DFT results

* lithium zinc indium oxide LiZn$_2$InO$_4$ (No. 121): PBEsol (remark: without LO-TO splitting) highest Γ-point phonon frequency 567 cm⁻¹
* Sn9Si (R3m): PET-OMat-S (machine-learned potential) (remark: without LO-TO splitting) highest Γ-point phonon frequency 298 cm⁻¹
* Ti-Nb-Sn compound Ti$_2$NbSn (No. 123): PET-OMat-S (machine-learned potential) (remark: without LO-TO splitting) highest Γ-point phonon frequency 247 cm⁻¹
* Ru-Ga compound RuGa$_2$ (No. 70): PBEsol (remark: without LO-TO splitting) highest Γ-point phonon frequency 294 cm⁻¹
* Ca3GeO (Imma): PBEsol (remark: without LO-TO splitting) highest Γ-point phonon frequency 381 cm⁻¹
* ordered Sn$_{0.5}$Ge$_{2.5}$C (No. 160), +1.5% biaxial strain in the (0001) plane, other dimensions held: PET-OMAD-S (machine-learned potential) (remark: without LO-TO splitting) highest Γ-point phonon frequency 820 cm⁻¹
* Ir-Ni compound Ir$_5$Ni (No. 123): SevenNet-0 (machine-learned potential) (remark: without LO-TO splitting) highest Γ-point phonon frequency 164 cm⁻¹
* wurtzite gallium nitride, +1.2% uniaxial strain along [1-100]: PBEsol (remark: without LO-TO splitting) highest Γ-point phonon frequency 674 cm⁻¹ [observed: unstrained GaN (P63mc): highest zone-centre phonon = 692 cm⁻¹ (300 K, inelastic x-ray scattering)]
* Hg$_3$S$_2$Se (No. 71), on the lattice of Cd3S2Se: r2SCAN (remark: without LO-TO splitting) highest Γ-point phonon frequency 226 cm⁻¹
* hafnium ruthenium nitride Hf$_2$RuN$_3$ (No. 71): HISS (remark: without LO-TO splitting) highest Γ-point phonon frequency 669 cm⁻¹
* lithium thallium bromide Li$_3$Tl$_2$Br$_5$ (No. 12), +1% biaxial strain in the (001) plane, other dimensions held: PBEsol (remark: without LO-TO splitting) highest Γ-point phonon frequency 334 cm⁻¹
* Sc3MgAg2 (P4/mmm): HSE06 (remark: without LO-TO splitting) highest Γ-point phonon frequency 259 cm⁻¹
* BaScLiSSe2 (Cmcm), +2% biaxial strain in the (100) plane: r2SCAN (remark: without LO-TO splitting) highest Γ-point phonon frequency 431 cm⁻¹
* V$_2$TiSiC$_4$ (No. 156), +2.25% uniaxial strain along [0001], other dimensions held: MACE-MPA-0 (machine-learned potential) (remark: without LO-TO splitting) highest Γ-point phonon frequency 575 cm⁻¹
* MgCd$_7$SSe$_7$ (No. 156): PET-OMAD-S (machine-learned potential) (remark: without LO-TO splitting) highest Γ-point phonon frequency 294 cm⁻¹
* manganese disilicide (No. 181), on the lattice of VSi2: PET-OMat-S (machine-learned potential) (remark: without LO-TO splitting) highest Γ-point phonon frequency 406 cm⁻¹